DFT results

DFT (PBE) predicts that Ga substituting for Al in V3Al in Pm-3n (1 in 8) has a unit cell dimension a of 4.814 Å, a mean dopant-site bond length (CN = 12) of 2.696 Å and a change in cell volume per atom of -0.142 %.
DFT (r2SCAN) gives a Pb-on-In substitution in zinc-blende indium bismuthide (1 in 16) a unit cell dimension a of 6.785 Å, a mean dopant-site bond length (CN = 4) of 3.045 Å and a change in cell volume per atom of 1.211 %.
DFT (PBE) gives cubic calcium fluoride a unit cell dimension a of 5.516 Å. In the lab, it shows a = 5.46 Å (fluorite, 298 K).
DFT (PBEsol) gives CoNi in P4/mmm a unit cell dimension a of 2.445 Å, a unit-cell edge length c of 10.41 Å, a ρ_calc of 9.411 g/cm3, a mean NN distance of 2.445 Å and a minimum distance between any two atoms of 2.444 Å.
DFT (r2SCAN) gives w-BN in P63mc a unit cell dimension a of 2.544 Å, a unit-cell edge length c of 4.208 Å, a ρ_calc of 3.495 g/cm3, a mean NN distance of 1.561 Å and a minimum distance between any two atoms of 1.561 Å. When it is measured, a = 2.553, c = 4.228 Å (wurtzite, XRD) and the density is 3.48 g/cm³ (wurtzite, 300 K).
PBE+D3(BJ) predicts that molybdenum rhenium sulfide (Mo₃ReS₈) in Pmm2, #25 has a unit cell dimension a of 3.132 Å, a lattice parameter b of 12.04 Å and a unit-cell edge length c of 5.449 Å.
DFT (PBEsol) gives a N-on-O substitution (site 1 of 2) in ordered Sn₀.₅Si₀.₅O₂ in C222₁, #20 (1 in 16) a unit cell dimension a of 7.126 Å, a lattice parameter b of 6.963 Å, a unit-cell edge length c of 7.511 Å, an average nearest-neighbor distance at the doped site of 1.765 Å and a change in cell volume per atom of -4.462 %.
PBE+D3(BJ) predicts that an I-on-Se substitution in S1 Se1 Sn1 in P3̄m1, #164 (1 in 8) has a unit cell dimension a of 3.774 Å, a unit-cell edge length c of 12.07 Å, a mean dopant-site bond length (CN = 3) of 3.039 Å and a change in cell volume per atom of 3.370 %.
r2SCAN+D3(BJ) gives Hf1 S1 Se3 Sn1 in P3m1, #156 a unit cell dimension a of 3.744 Å and a unit-cell edge length c of 12.27 Å.
DFT (PBE) predicts that an In-on-Cd substitution in Li₂MgAg₄Cd intermetallic in R3̄m, #166 (1 in 4) has a unit cell dimension a of 4.647 Å, a unit-cell edge length c of 22.74 Å, a mean dopant-site bond length (CN = 8) of 2.873 Å and a change in cell volume per atom of 0.193 %.
DFT (PBEsol) predicts that magnesium metasilicate in C2/m, #12 has a unit cell dimension a of 12.53 Å, a lattice parameter b of 2.902 Å, a unit-cell edge length c of 5.607 Å, a ρ_calc of 3.325 g/cm3, a mean NN distance of 1.704 Å and a conventional-cell β of 100.3 °. When MgSiO3 (enstatite, Pbca) is measured, the density is 3190 kg/m³.
DFT (PBE) gives Mg1 O6 Si2 Zn1 in R3, #146 a unit cell dimension a of 4.794 Å and a unit-cell edge length c of 13.87 Å.
DFT (PBE) predicts that S substituting for P in MoP in P-6m2 (25% S) has a unit cell dimension a of 3.246 Å, a unit-cell edge length c of 3.186 Å, a mean dopant-site bond length (CN = 6) of 2.460 Å and a change in cell volume per atom of 0.106 %.
DFT (PBE) gives indium antimonide in P3m1, #156 a unit cell dimension a of 4.681 Å and a unit-cell edge length c of 7.699 Å.
DFT (LDA) gives a slab cut parallel to the (112̄0) plane of antimony arsenide (about 10 Å thick) a unit cell dimension a of 4.189 Å, a lattice parameter b of 5.816 Å, a mean NN distance of 2.630 Å and a z_max − z_min of the atomic positions of 7.824 Å.
DFT (r2SCAN) predicts that a S-on-Se substitution in potassium molybdenum selenide (KMo₃Se₃) in P6₃/m, #176 (1 in 12) has a unit cell dimension a of 9.170 Å, a unit-cell edge length c of 4.486 Å, a mean dopant-site bond length (CN = 4) of 2.547 Å and a change in cell volume per atom of -0.619 %.
DFT (PBE) gives a slab cut parallel to the (112̄0) plane of palladium monotelluride (about 10 Å thick) a unit cell dimension a of 5.732 Å, a lattice parameter b of 7.298 Å, a mean NN distance of 2.736 Å and a z_max − z_min of the atomic positions of 8.452 Å.
DFT (r2SCAN) predicts that bcc Fe in Im-3m has a unit cell dimension a of 2.865 Å. When it is measured, a = 2.86 Å (bcc, 298 K).
DFT (PBE) gives a Cl-on-N substitution in C1 Hf2 N1 in P4/mmm, #123 (1 in 8) a unit cell dimension a of 3.287 Å, a unit-cell edge length c of 4.635 Å, a mean dopant-site bond length (CN = 6) of 2.529 Å and a change in cell volume per atom of 3.044 %.
DFT (PBE) gives a S-on-Sb substitution in As1 Ga1 In1 Sb1 in R3m, #160 (1 in 7) a unit cell dimension a of 4.357 Å, a unit-cell edge length c of 21.57 Å, a mean dopant-site bond length (CN = 4) of 2.626 Å and a change in cell volume per atom of -1.675 %.
DFT (PBE) predicts that a Sn-on-Ga substitution in indium gallium aluminum oxide (In₂GaAlO₆) in R3, #146 (1 in 4) has a unit cell dimension a of 5.314 Å, a unit-cell edge length c of 13.91 Å, a mean dopant-site bond length (CN = 6) of 2.115 Å and a change in cell volume per atom of 2.749 %.
DFT (PBE) predicts that a B-on-C substitution in C1 Ge1 Si2 in Pmn2₁, #31 (25% B) has a unit cell dimension a of 3.377 Å, a lattice parameter b of 6.355 Å, a unit-cell edge length c of 5.753 Å, a mean dopant-site bond length (CN = 4) of 2.016 Å and a change in cell volume per atom of 2.697 %.
DFT (PBEsol) predicts that a Nb-on-Mo substitution in C2 Mo1 Si1 in P4̄m2, #115 (1 in 8) has a unit cell dimension a of 3.123 Å, a unit-cell edge length c of 4.790 Å, a mean dopant-site bond length (CN = 4) of 2.077 Å and a change in cell volume per atom of 0.496 %.
DFT (r2SCAN) predicts that cesium iodate in R3m, #160 has a unit cell dimension a of 6.632 Å and a unit-cell edge length c of 8.117 Å. Experimentally, CsIO3 (R3m) has a = 6.605 Å.